{"formula": "FeNi2Te3", "sg": "R-3c", "xc": "PBEsol", "bulk elastic modulus [GPa]": 112}
{"formula": "Sc3AlN4", "sg": "C2/m", "xc": "r2SCAN", "volume [Å³ per atom]": 10.7}
{"formula": "CsLiSe", "sg": "P4/nmm", "xc": "PBEsol", "remark": "without LO-TO splitting", "highest-frequency Γ mode without LO–TO splitting [cm⁻¹]": 349}
{"formula": "ScAgGa", "sg": "P-6m2", "xc": "PBEsol", "density of states N(E) averaged over approximately E_F ± 0.2 eV [states/eV per atom]": 0.718, "average v_F [10⁵ m/s]": 4.431, "Hill-averaged shear modulus G_H [GPa]": 51.23, "aggregate Young's modulus Y (VRH) [GPa]": 130.6, "elastic constant C11 [GPa]": 196.5, "elastic constant C12 [GPa]": 74.17}
{"formula": "SrMgAg2", "sg": "R-3m", "xc": "BLYP", "calculated energy band gap [eV]": 0.00}
{"formula": "AgBr", "sg": "P4_2/mnm", "xc": "PBEsol", "ρ [g cm⁻³]": 5.135, "mean nearest-neighbour distance [angstrom]": 2.625, "lattice parameter a [angstrom]": 7.421, "unit-cell parameter c [angstrom]": 4.411, "average of the 4 shortest interatomic distances from the Ag site [angstrom]": 2.665, "expt.": "AgBr (rock-salt, Fm-3m): density = 6.473 g/cm³"}
{"formula": "TiSi3O8", "sg": "Cmmm", "xc": "PET-MAD-S 1.6 (machine-learned potential)", "volume [Å³ per atom]": 8.4}
{"formula": "Hf2Ti2C", "sg": "P-3m1", "case": "at the lattice parameters of Hf2Ti2O", "xc": "HSEsol", "lowest zone-centre optic mode frequency (negative when imaginary) [cm⁻¹]": 90.58}
{"formula": "Sr2PdGa3", "sg": "Pmm2", "xc": "PBEsol", "remark": "doubtful: it relaxed to a cell whose proportions differ from the given one's by over 8%", "density of states N(E) averaged over approximately E_F ± 0.2 eV [states/eV per atom]": 0.623, "isotropically averaged Drude plasma energy [eV]": 4.730, "⟨ρλ⟩ (orientational average) [10⁻¹⁶ Ω m²]": 14.05}
{"formula": "Rb3LaCl6", "sg": "R-3", "xc": "r2SCAN+D3(BJ)-ATM", "static dielectric constant ε_0": 5.8}
{"formula": "Au2Ga2SSe3", "sg": "C2", "xc": "r2SCAN", "remark": "doubtful: this method may have relaxed the cell to another structure than the given one", "⟨ε_∞⟩": 7.903}
{"formula": "stannite-type Cu2ZnSiTe4", "case": "(100) in-plane biaxial strain of -1.2%", "xc": "r2SCAN", "E_strained − E_unstrained [meV/atom]": 1.883, "average in-plane normal stress (+ tensile, − compressive) [GPa]": -0.957}
{"formula": "PtRh2Cd", "sg": "Cmmm", "case": "at the lattice parameters of PtRh2Zn", "xc": "HSE06", "remark": "without LO-TO splitting", "highest-frequency Γ mode without LO–TO splitting [cm⁻¹]": 287}
{"formula": "Cs2MgH4", "sg": "I4/mmm", "xc": "RPA@r2SCAN", "enthalpy of formation [eV atom⁻¹]": -0.34}
{"formula": "Sr4SbTe2Cl", "sg": "I4/mmm", "case": "-1.2% biaxial strain in the (100) plane", "xc": "TM", "calculated E_g^dir [eV]": 0.970}
{"formula": "Hf4Fe", "sg": "I4/m", "case": "at a pressure of 6 GPa", "xc": "MACE-MPA-0 (machine-learned potential)", "volume [Å³ per atom]": 18.4}
{"formula": "TiPtS2Se2", "sg": "P-3m1", "case": "at a pressure of 1.5 GPa", "xc": "rVV10", "volume [Å³ per atom]": 20.2}
{"formula": "Ta8In", "sg": "I4/mmm", "xc": "LDA", "density of states N(E) averaged over approximately E_F ± 0.2 eV [states/eV per atom]": 0.991}
{"formula": "NaN3", "sg": "I4/mcm", "xc": "PBEsol", "remark": "without LO-TO splitting", "highest-frequency Γ mode without LO–TO splitting [cm⁻¹]": 2115}
{"formula": "MgZn2Se3", "sg": "P31m", "xc": "PET-OMAD-S+D3(BJ) (machine-learned potential)", "elastic constant C44 [GPa]": 16.43, "ν (Hill average)": 0.351, "polycrystalline longitudinal elastic wave velocity v_l [km/s]": 4.282, "v_t (polycrystal) [km/s]": 2.051, "Debye temperature derived from elastic moduli [K]": 242.0}
{"formula": "SiO2", "sg": "P1", "xc": "r2SCAN", "remark": "without LO-TO splitting", "highest-frequency Γ mode without LO–TO splitting [cm⁻¹]": 1207, "expt.": "SiO2 (rutile (stishovite), P42/mnm): highest zone-centre phonon = 967 cm⁻¹ (Raman scattering)"}
{"formula": "KLiS", "sg": "P4/nmm", "case": "at the lattice parameters of RbLiS", "xc": "GLLB-SC", "remark": "doubtful", "direction-averaged hole mass m_h (harmonic mean) [m_0]": 1.469}
{"formula": "MnRuCoAl", "sg": "F-43m", "xc": "PBEsol", "ρ [g cm⁻³]": 8.325, "mean nearest-neighbour distance [angstrom]": 2.502, "lattice parameter a [angstrom]": 5.779, "average of the 8 shortest interatomic distances from the Co site [angstrom]": 2.502}
{"formula": "Sn2Si2CGe3", "sg": "Amm2", "xc": "PBEsol", "density of states N(E) averaged over approximately E_F ± 0.2 eV [states/eV per atom]": 0.171, "Hill-averaged shear modulus G_H [GPa]": 35.83, "aggregate Young's modulus Y (VRH) [GPa]": 92.55, "ν (Hill average)": 0.291, "empirical Vickers hardness estimate [GPa]": 5.411, "polycrystalline longitudinal elastic wave velocity v_l [km/s]": 4.884}
{"formula": "InAl2Ga2As5", "sg": "Imm2", "xc": "HSE06", "calculated energy band gap [eV]": 1.61}
{"formula": "FeInF6", "sg": "R-3", "xc": "r2SCAN", "remark": "not the ground state", "ρ [g cm⁻³]": 4.346, "mean nearest-neighbour distance [angstrom]": 1.952, "unit-cell parameter c [angstrom]": 13.99}
{"formula": "La2SnTe", "sg": "R-3m", "xc": "HSE06", "lowest zone-centre optic mode frequency (negative when imaginary) [cm⁻¹]": 91.99}
{"formula": "HgMg3S3Te", "sg": "R3m", "xc": "r2SCAN", "ρ [g cm⁻³]": 4.011, "mean nearest-neighbour distance [angstrom]": 2.519, "lattice parameter a [angstrom]": 4.165, "unit-cell parameter c [angstrom]": 41.11, "average of the 4 shortest interatomic distances from the Mg site [angstrom]": 2.521}
{"formula": "ErZrTi2P2", "sg": "I4mm", "xc": "PBEsol", "net magnetic moment μ [μB/atom]": 0.45}
{"formula": "cubic antiperovskite Mn3AgN", "xc": "HSE06", "remark": "not the ground state", "enthalpy of formation [eV atom⁻¹]": -0.21}
{"formula": "Sn4S3SeTe4", "sg": "P3m1", "xc": "rVV10", "elastic constant C33 [GPa]": 35.18, "elastic constant C44 [GPa]": 7.43, "ν (Hill average)": 0.370}
{"formula": "MgZn7O8", "sg": "P3m1", "case": "-3% biaxial strain in the (0001) plane", "xc": "r2SCAN", "volume [Å³ per atom]": 11.4}